Simulation summary

KBiHf$_{2}$O$_{6}$ (space group Pmm2), [010] axis strained uniaxially by +1.5% by r2SCAN meta-GGA -> ΔE vs. the undeformed cell 1.962 meV/atom, uniaxial stress σ (positive in tension) 3.152 GPa
manganese antimonide (MnSb) (space group Cmcm) by DFT (PBEsol) -> near-Fermi-level density of states (DOS, window half-width ≈ 0.4 eV) 0.841 states/eV per atom, largest atomic spin magnetic moment 2.567 Bohr magnetons; vs expt.: MnSb (P63/mmc): ordered moment = 3.3 μB (powder, for Mn, 293 K, form factor extrapolated to H = 0, neutron diffraction)
HfTiGe2Si2 (space group C2), -1.6% uniaxial strain along [001] by r2SCAN meta-GGA -> volume per atom 15.7 A^3/atom
TaW$_{2}$MoP$_{4}$ (space group Cm) by DFT (PBEsol) -> formation energy from the elements -0.68 eV/atom
CuPt-ordered InGaSb$_{2}$, [11-20] axis strained uniaxially by -1% by PET-OMat-S (machine-learned potential) -> ΔE vs. the undeformed cell 0.582 meV/atom, uniaxial stress σ (positive in tension) -0.554 GPa
HZO (HfZrO$_{4}$) (space group Cmmm), P = 4 GPa by HSE06@PBE -> calculated E$_{g}$ 5.71 eV
ZrTiN$_{2}$ (space group P-6m2) by DFT (PBEsol) (remark: without LO-TO splitting) -> top zone-centre optical mode 680 cm⁻¹
Sn3SiC4 (space group P-43m), -0.5% biaxial strain in the (001) plane by HSE06@PBE -> calculated E$_{g}$ 2.34 eV
tin dioxide (SnO$_{2}$) (space group P3$_{1}$21) by rSCAN -> calculated E$_{g}$ 2.30 eV; vs expt.: SnO2 (P42/mnm): band gap = 3.3 eV (powder, diffuse-reflectance absorption edge)
ScGaN$_{2}$ (space group C2) by r2SCANh -> calculated E$_{g}$ 2.64 eV
Ni$_{3}$AgCu$_{2}$Sn$_{2}$ (space group Cmmm), +1.6% biaxial strain parallel to (100) by r2SCAN meta-GGA -> calculated E$_{g}$ 0.00 eV
Ta$_{3}$Nb$_{2}$N$_{5}$ (space group Amm2) by DFT (PBEsol) -> near-Fermi-level density of states (DOS, window half-width ≈ 0.2 eV) 0.066 states/eV per atom
Hf2ZrSiO8 (space group I-4m2) by LAK -> calculated E$_{g}$ 4.85 eV
KNi$_{2}$PBr (space group I4mm), P = 2 GPa by DFT (PBE) -> relative change in volume ΔV/V$_{0}$ -4.378 %
Ti4AlGeC2 (space group P-6m2) by AM05 -> near-Fermi-level density of states (DOS, window half-width ≈ 0.2 eV) 0.386 states/eV per atom
LiTlCl$_{3}$ (space group Fm-3m) by r2SCAN meta-GGA -> calculated E$_{g}$ (direct) 1.654 eV
MoTiN$_{2}$ (space group P4/mmm), P = 2.5 GPa by r2SCAN meta-GGA -> calculated E$_{g}$ 0.00 eV
CuFeSe2 (space group P3m1) by DFT (PBE) -> unit-cell parameter a 3.906 angstrom, unit-cell parameter c 6.525 angstrom, density 5.342 g/cc, mean distance to the closest neighbouring atom 2.380 angstrom, d$_{min}$(Se–first shell) 2.343 angstrom, distance from Se to its farthest first-shell neighbor 2.435 angstrom; vs expt.: CuFeSe2 (eskebornite, Pm-3m): density = 5.35 g/cm³ (directly measured)
ZrScInC (space group P-6m2) by DFT (PBEsol) -> volume per atom 17.9 A^3/atom
GaAlAs$_{2}$ (space group P3m1), +3.6% biaxial strain parallel to (0001) by DFT (PBE) -> orientationally averaged effective hole mass (harmonic average) 0.077 mₑ, ΔE vs. the undeformed cell 26.46 meV/atom, mean biaxial stress (tension positive) 4.732 GPa
fcc indium by DFT (PBE) -> near-Fermi-level density of states (DOS, window half-width ≈ 0.2 eV) 0.452 states/eV per atom, average band velocity magnitude at E$_{F}$ 14.64 10⁵ m/s
ZrHf2TiS8 (space group C222) by DFT (PBE) -> formation energy from the elements -1.37 eV/atom
MnSnS$_{3}$ (space group R3m) by rev-vdW-DF2 -> calculated E$_{g}$ 0.00 eV
W$_{2}$SeTe$_{3}$ (space group P3m1) by PBE+D3(BJ) -> B$_{0}$ 51 GPa
Mg3Pb3S5Se (space group P3m1) by PET-OMAD-S (machine-learned potential) -> Hill-averaged shear modulus G$_{H}$ 34.96 GPa, Hill-averaged Young's modulus 88.17 GPa, elastic modulus C$_{11}$ 97.24 GPa, elastic modulus C$_{12}$ 37.74 GPa, elastic modulus C$_{13}$ 43.66 GPa, elastic modulus C$_{33}$ 111.6 GPa
Pb2RuZrO6 (space group I4/m) by DFT (PBEsol) -> formation energy from the elements -1.82 eV/atom
Mg$_{2}$Br$_{3}$I (space group P3m1) by r2SCAN+rVV10 -> calculated E$_{g}$ (direct) 3.703 eV
2H delafossite copper indium oxide by r2SCAN meta-GGA -> formation energy from the elements -1.33 eV/atom
simple cubic bismuth by DFT (PBEsol) -> density of states at the Fermi energy 0.556 states/eV per atom, average band velocity magnitude at E$_{F}$ 17.06 10⁵ m/s, Hill-averaged shear modulus G$_{H}$ 17.66 GPa, Hill-averaged Young's modulus 47.74 GPa, elastic modulus C$_{11}$ 137.6 GPa, elastic modulus C$_{12}$ 11.59 GPa; vs expt.: Bi (R-3m): shear modulus = 12 GPa (static), Young's modulus = 32.5 GPa (polycrystal, 298 K)
Gd$_{2}$Ir$_{2}$RhAl$_{9}$ (space group Cmcm) by PBE+U -> largest atomic spin magnetic moment 6.930 Bohr magnetons
SrBaZr$_{2}$O$_{6}$ (space group P4/mmm) by r2SCAN meta-GGA -> volume per atom 14.6 A^3/atom
rock-salt hafnium carbide by SevenNet-l3i5 (machine-learned potential) -> formation energy from the elements -1.00 eV/atom; vs expt.: formation enthalpy = -209.7 kJ/mol (fcc)